Calculated properties

KNi₃CoO₈ (potassium nickel cobalt oxide) (R3̄m), non-spin-polarized
functional: r2SCAN
G: 36 GPa
elastic modulus (E): 91 GPa

kieserite-type CoSeO₄·H₂O
functional: a test of r2SCAN+U's magnetic order (no splitting calculated)
mean altermagnetic spin-splitting energy calculated with the HSE06 hybrid functional: 0.000 eV

Pd6Au2B (Fm-3m)
functional: r2SCAN
volume per atom: 14.8 Å3/atom

Si₂AsPH₂ (P2₁)
functional: HSE06
calculated lowest direct bandgap: 3.07 eV

TiMoC₂ (titanium molybdenum carbide) (I4₁/amd)
functional: r2SCAN
B0: 312 GPa

CoB₂O₄ (cobalt metaborate) (I4̄), kelvin: 600
functional: PBEsol+DMFT at 600 K, paramagnetic
calculated energy gap of the paramagnetic state from dynamical mean-field theory: 5.9 eV
maximum persistent local moment μ_loc (one Cartesian component, paramagnetic DMFT): 2.9 Bohr magnetons
largest single-axis instantaneous local moment from dynamical mean-field theory: 2.90 Bohr magnetons

alpha-manganese selenide
functional: r2SCAN
volume per atom: 19.9 Å3/atom
experiment: volume 20.66 Å³/atom (diffraction)

CaZn2F6 (P42/mnm)
functional: r2SCAN
calculated electronic band gap: 5.10 eV

Na₂Al₂O(BO₃)₂ (P3̄)
functional: r2SCAN+rVV10
mass per unit volume: 2.21 g/cc
atomization energy per atom: 5.99 eV atom⁻¹
experiment: Na2Al2O(BO3)2 (trigonal, P-31c): density 2.532 g/cm³ (powder, calculated from X-ray cell, X-ray Rietveld refinement)

ThMnAsN (P4/nmm)
functional: r2SCAN
B0: 81 GPa

NiPd₃ intermetallic (R3̄m)
functional: r2SCAN
volume per atom: 14.1 Å3/atom

K2TcBr6 (P21/c)
functional: r2SCAN+rVV10
E_f: -1.27 eV atom⁻¹

MgNiTc₂O₆ (magnesium nickel technetium oxide) (R3)
functional: r2SCAN+U
volume per atom: 10.5 Å3/atom

Fr₂Rb₂Al₅F₁₉ (francium rubidium aluminum fluoride) (P4mm)
functional: r2SCAN
calculated lowest direct bandgap: 6.82 eV

MgTeO₄ (P2/c)
functional: derived from r2SCAN and from AFQMC on cohesion (with the RPA's size correction)
volume-normalised AFQMC cohesive energy: 0.389 eV/Å³

TeO₃ (tellurium trioxide) (Pnma)
functional: HSE06
calculated electronic band gap: 2.86 eV
experiment: TeO3 (VF3-type rhombohedral (phase I, beta-TeO3), R-3c): band gap 3.25 eV (powder)